Simulation summary

* Ti3Ni4Bi2Sb2 (I-42m): r²SCAN vibrational frequency with the highest IR intensity 250 cm⁻¹, band strength A of the most intense IR absorption 1618 km/mol, total infrared intensity 3969 km/mol, frequency of the highest polar LO mode 290 cm⁻¹
* orthorhombic barium disilicate: r²SCAN percentage lattice strain Δa/a at 1% volume dilatation 0.26, percent change in lattice parameter b per 1% change in volume 0.26, axial strain ε$_{c}$ (%) at a volume strain of 1% 0.47
* GdNbO4 (P2/c): r²SCAN upper limit of the phonon spectrum 840 cm⁻¹, highest zone-centre LO frequency 819 cm⁻¹, phonon band centre 357 cm⁻¹, Debye temperature θ$_{D}$ from the average phonon frequency 685 K, width of the largest phonon bandgap 0 cm⁻¹, zero-point energy 66.4 meV/atom
* calcite-type aluminum orthoborate: r²SCAN (remark: without LO-TO splitting) top zone-centre optical mode 1265 cm⁻¹
* TiMo$_{3}$N$_{4}$ (Pm$\bar{3}$m, cubic): r²SCAN (remark: has imaginary modes) maximum imaginary frequency in the phonon spectrum (given as negative) -298 cm⁻¹, upper limit of the phonon spectrum 601 cm⁻¹
* Ba$_{3}$NbF$_{10}$ (Cmcm, orthorhombic), evaluated at temperature T = 300 K: r²SCAN lattice contribution to the thermal conductivity along a within one grain of size 100 nm 1.0 W/m-K, lattice contribution to the thermal conductivity along b within one grain of size 100 nm 0.91 W/m-K, lattice thermal conductivity along the c axis within a single 100 nm grain 1.5 W/m-K
* Ag$_{2}$SiAs$_{2}$ (I$\bar{4}$2d, tetragonal): r²SCAN (remark: has imaginary modes; without LO-TO splitting) top zone-centre optical mode 411 cm⁻¹
* zircon-type EuCrO$_{4}$: r²SCAN formation energy -2.6 eV atom⁻¹
* AgGaSeS (I2$_{1}$2$_{1}$2$_{1}$, orthorhombic): r²SCAN (remark: without LO-TO splitting) top zone-centre optical mode 343 cm⁻¹
* Ba$_{3}$ZnTiWO$_{9}$ (P6$_{3}$mc, hexagonal): r²SCAN frequency of the most intense Raman mode 826 cm⁻¹, percent area of the most intense Raman band 32, absolute Raman scattering efficiency of the strongest line 260 ×10⁻⁹ per cm per sr, differential Raman cross section per unit volume summed over all lines 820 ×10⁻⁹ per cm per sr, average electronic dielectric constant 4.36
* Pt$_{2}$CdZn (P4/mmm, tetragonal): r²SCAN + spin-orbit coupling (remark: The undoped crystal's own electrons and holes change the coefficient by 10 μV/K or more up to 10²¹ per cm³ at 300 K, up to 10²¹ at 600 K and up to 10²¹ at 900 K, and the second set's often at heavier doping and lower temperature too. Those values hang on the overlap, and on giving electrons and holes the same relaxation time) intrinsic S$_{aa}$(300 K) 2 μV K⁻¹, intrinsic S$_{aa}$(600 K) 3 μV K⁻¹, intrinsic S$_{aa}$(900 K) 4 μV K⁻¹, intrinsic c-axis thermopower at 300 K -2 μV K⁻¹, intrinsic c-axis thermopower at 600 K -4 μV K⁻¹, intrinsic c-axis thermopower at 900 K -6 μV K⁻¹
* copper indium sulfide (Pna2$_{1}$, orthorhombic): HSE06 + spin-orbit coupling intrinsic S$_{aa}$(900 K) -498 μV K⁻¹, undoped b-axis Seebeck coefficient at 900 K -495 μV K⁻¹, intrinsic c-axis thermopower at 900 K -527 μV K⁻¹
* Hf$_{3}$GaC (Cmcm, orthorhombic): r²SCAN C rms displacement from equilibrium along a, ⟨u_a²⟩^(1/2), at 298 K 0.062 Å, rms displacement of C along the b axis at 298 K 0.068 Å, rms thermal displacement of C atoms parallel to c at 298 K 0.063 Å
* Ba2SiO4 (P21/m): r²SCAN Fröhlich coupling constant α for electrons 2.99, electron polaron binding energy E$_{p}$ 136 meV, electron effective mass including polaronic renormalisation 0.89 m₀, average LO phonon energy 43 meV
* Mo2GaC MAX phase (P63/mmc): r²SCAN percentage lattice strain Δa/a at 1% volume dilatation 0.41, axial strain ε$_{c}$ (%) at a volume strain of 1% 0.18
* Eu$_{3}$GaO$_{6}$ (Cmc2$_{1}$, orthorhombic): r²SCAN O rms displacement from equilibrium along a, ⟨u_a²⟩^(1/2), at 298 K 0.087 Å, rms displacement of O along the b axis at 298 K 0.082 Å, rms thermal displacement of O atoms parallel to c at 298 K 0.079 Å
* La5O2NS4 (C2/m), holes: r²SCAN + spin-orbit coupling thermoelectric power (TEP) at 900 K with doping of 1e+18 per cubic centimetre 664 μV K⁻¹, thermoelectric power (TEP) at 900 K with doping of 1e+19 per cubic centimetre 466 μV K⁻¹, thermoelectric power (TEP) at 900 K with doping of 1e+20 per cubic centimetre 265 μV K⁻¹, thermoelectric power (TEP) at 900 K with doping of 1e+21 per cubic centimetre 50 μV K⁻¹
* L12 ScIr$_{3}$ (Pm$\bar{3}$m, cubic): PBEsol + spin-orbit coupling intraband plasma frequency Ω$_{p}$ 5.7 eV, square root of the mean-square Fermi velocity 0.39 ×10⁶ m/s, Allen–Dynes logarithmically averaged phonon energy 15 meV, λ-weighted rms phonon frequency √⟨ω²⟩ 17 meV, electron-phonon coupling constant λ times mean square phonon energy 210 meV², energy below which phonons contribute 50% of the EPC constant λ 15 meV
* LaRhGe$_{3}$ (I4mm, tetragonal): r²SCAN intraband plasma frequency Ω$_{p}$ 4.0 eV, square root of the mean-square Fermi velocity 0.62 ×10⁶ m/s, DOS at E$_{F}$ summed over both spin channels 0.33 per eV per atom, λ$_{e}$-ph 0.37, electron-phonon coupling parameter for transport 0.36, λ$_{tr}$-weighted median phonon energy 14 meV; vs lab value: electron–phonon coupling constant 0.34 (body-centred tetragonal, non-centrosymmetric, single crystal, by McMillan's formula, specific heat with McMillan inversion)
* orthorhombic barium diphosphate, evaluated at temperature T = 300 K: r²SCAN κ$_{lat}$ (a axis) 1.6 W/m-K, lattice thermal conductivity along the b axis 1.5 W/m-K, LTC along the c-axis 1.1 W/m-K
* ZrOSe (P2$_{1}$3, cubic): r²SCAN average on-site harmonic force constant for zirconium 240 N/m, average on-site harmonic force constant for oxygen 170 N/m, average on-site harmonic force constant for selenium 146 N/m
* SrGa$_{4}$O$_{7}$ (C2/c, monoclinic), evaluated at temperature T = 300 K: r²SCAN cubic anharmonic force as a percentage of the harmonic force at classical thermal displacements 17, % of heat-carrying phonon scattering from 4ph processes 12, coherences' conductivity κ$_{C}$ as a percentage of total lattice thermal conductivity 9
* TlHP2O7 (P21/c), holes: HSE06 + spin-orbit coupling (remark: The holes are so heavy that they may hop rather than move in bands, which the calculation assumes) highest power factor normalised by the relaxation time at 300 K 11 ×10¹⁰ W/(m K² s), highest power factor normalised by the relaxation time at 600 K 12 ×10¹⁰ W/(m K² s), highest power factor normalised by the relaxation time at 900 K 12 ×10¹⁰ W/(m K² s)
* Hf$_{2}$ON$_{2}$ (I4/mmm, tetragonal), evaluated at temperature T = 300 K: r²SCAN frequency below which phonons contribute 50% of κ$_{L}$ 57 cm⁻¹, frequency below which phonons contribute 90% of κ$_{L}$ 213 cm⁻¹